Simulation summary

DFT-HSE06 predicts that Bi1 Sb3 Se3 Te3 in R3m ((001)-plane biaxial strain: +2.4%) (remark: doubtful: the step to a band edge, which was taken from another method's bands, may not hold here) has a theoretical smallest direct gap of 0.176 eV.

HSE06@PBE gives MgCd2Te3 in P3m1 (-2.4% uniaxial strain along [11-20]) a theoretical smallest direct gap of 1.724 eV.

DFT-HSE06 predicts that Ba1 Hg1 O1 Se1 in Pm (remark: doubtful: the step to a band edge, which was taken from another method's bands, may not hold here) has a theoretical smallest direct gap of 0.578 eV.

DFT-HSE06 gives As1 Ga1 In1 Sb1 in P3m1 a theoretical smallest direct gap of 0.378 eV.

DFT (LDA) gives zinc-blende TiC in F-43m a theoretical smallest direct gap of 0.305 eV.

Experimentally, unstrained KTaO3 (Pm-3m) has a smallest direct gap of 4.15 eV (295 K, spectroscopic ellipsometry). PBE0 predicts that cubic perovskite KTaO3 ((111)-plane biaxial strain: +0.8%) has a theoretical smallest direct gap of 4.800 eV.

DFT-PBE gives Fe1 Ru1 S4 in P2/m a theoretical smallest direct gap of 1.152 eV.

B3LYP gives P1 Se1 in P-3m1 (ε_[11-20] = +2.25%, uniaxial) (remark: doubtful: the step to a band edge, which was taken from another method's bands, may not hold here) a theoretical smallest direct gap of 0.521 eV.

HSE06@PBE gives Mg2 S3 Se1 Sn2 in Cm a theoretical smallest direct gap of 1.437 eV.

In the lab, Mg1 O3 Zn2 (alloy, P63mc) shows a band gap of 3.99 eV (film, optical transmission). PBE0@PBE gives Mg1 O3 Zn2 in C2/m a theoretical smallest direct gap of 4.176 eV.

HSE06@PBE gives In4Se3S in Cm a theoretical smallest direct gap of 1.144 eV.

PBE+D3(BJ) predicts that Ba1 H2 in P63/mmc has a theoretical smallest direct gap of 2.737 eV.

HSE06@PBE predicts that As1 Ba1 F1 Zn1 in P4/nmm (ε_[100] = -2.4%, uniaxial) has a theoretical smallest direct gap of 0.918 eV.

Measurements on Ga1 P1 (F-43m) find a smallest direct gap of 2.78 eV (E0 end point of the alloy series). PBE+D3(BJ) predicts that Ga1 P1 has a theoretical smallest direct gap of 1.757 eV.

PBE0 predicts that Mn2ZrTiO6 in R3 has a theoretical smallest direct gap of 3.409 eV and a maximum local spin moment of 4.449 Bohr magnetons.

In experiments on unstrained SnSe (Pnma), the smallest direct gap is 1.3 eV. DFT (LDA) predicts that rock-salt SnSe (ε_[001] = +0.75%, uniaxial) (remark: doubtful: the gap is so narrow that the bands may be crossed or inverted) has a theoretical smallest direct gap of 0.134 eV.

HSE06@PBE gives ZrGeO4 in Cmmm (+3% uniaxial strain along [100]) a theoretical smallest direct gap of 3.133 eV.

HSE06@PBE predicts that hexagonal La2O2S in P-3m1 (under uniaxial strain of +2.4% in the [0001] direction, other dimensions fixed) has a theoretical smallest direct gap of 4.674 eV.

DFT-HSE06 gives GaAlAs2 in Pmc21 a theoretical smallest direct gap of 1.759 eV.

DFT-r2SCAN predicts that Ge1 N4 Si2 in Pm (ε_[001] = +1.6%, uniaxial) has a theoretical smallest direct gap of 4.238 eV.

revPBE+D3(BJ) predicts that Br6 Cs2 Li1 Sb1 in P4/mmm (remark: doubtful: the gap is so narrow that the bands may be crossed or inverted) has a theoretical smallest direct gap of 0.100 eV.

Experimentally, unstrained BAs (zinc blende, F-43m) has a smallest direct gap of 4.12 eV (300 K, spectroscopic ellipsometry). DFT-HSE06 gives cubic BAs (sheared by +1.12% between the [110] and [001] axes) a theoretical smallest direct gap of 4.029 eV.

HSE06@PBE predicts that Mo1 O12 W3 in Cm (ε_[100] = -1.2%, uniaxial) has a theoretical smallest direct gap of 2.694 eV.

HSE06@PBE predicts that a two-dimensional crystal of Ge1 S4 Sb2 has a theoretical smallest direct gap of 0.819 eV.